Computed values

r²SCAN+U+rVV10 gives Bi$_2$CuO$_4$ (space group P4/ncc, No. 130) a calculated bandgap energy of 1.75 eV. In experiments on it, the optical gap is 1.76 eV (UV-vis absorption edge). r²SCAN predicts that Al$_2$(SeO$_4$)$_3$ (space group P2$_1$3, No. 198) has a cell volume per atom of 13.8 Å³/atom. r²SCAN predicts that a ($\bar{1}$11)-oriented Ba$_{15}$GdMgSc$_{15}$O$_{40}$ surface (space group P1, No. 1) has an E$_{surf}$ of 1.00 J/m^2. r²SCAN gives a (110)-oriented TiNb$_2$Co$_2$NiSi$_3$ surface (space group P2$_1$/c, No. 14) (spin-paired calculation) an E$_{surf}$ of 2.68 J/m^2. r²SCAN+rVV10 predicts that Zn3In2GaAs3Te3 (space group Pmm2) has an E$_{form}$ of -0.44 eV/atom. r²SCAN predicts that LiZnBe$_3$AsTe$_3$ (space group P3m1, No. 156) has a rigidity modulus of 29 GPa and a tensile modulus of 74 GPa. HSE gives Li$_7$ScHf$_2$N$_6$ (space group P$\bar{3}$1m, No. 162) a calculated lowest direct bandgap of 3.64 eV and a bandgap calculated with spin–orbit coupling (SOC) of 2.72 eV. r²SCAN+U predicts that MnAlTi$_5$TaO$_{16}$ (space group Cmm2, No. 35) has a maximum on-site magnetic moment of 2.59 μ_B, a μ_0M_s of 0.00 T and an energy advantage of parallel spin alignment over the best alternative arrangement of -3 meV per magnetic atom. r²SCAN+rVV10 predicts that Tl$_4$Al$_2$SiTe$_2$S$_5$ (space group P$\bar{1}$, No. 2) has a rigidity modulus of 11 GPa and a tensile modulus of 28 GPa. r²SCAN0 predicts that Ba$_{26}$TmO$_{26}$N (space group Imm2, No. 44) has a cell volume per atom of 20.7 Å³/atom. an estimate of Ce³⁺'s light (PBEsol ΔSCF and a learned potential's force constants, scaled to measurement) gives Rb2LiGdH6 (space group Fm-3m) a predicted energy of the 5d–4f luminescence of Ce³⁺ of 2.12 eV. HSE gives Si(SO$_4$)$_2$ (space group P2$_1$/c, No. 14) a cell volume per atom of 10.8 Å³/atom. r²SCAN+D4 gives GeSi$_4$As (space group R$\bar{3}$m, No. 166) an E$_{hull}$ (compound itself excluded from the hull) of 28 meV per atom. HSE predicts that ZnSnN$_2$ (space group P31m, No. 157) has a calculated bandgap energy of 0.72 eV. r²SCAN predicts that Ag2BeSiS4 (space group I-4) has a cell volume per atom of 19.1 Å³/atom. r²SCAN predicts that the (001) surface of Ta2Ru3Cd2 (space group I4/mmm) has a work function Φ of 3.25 eV.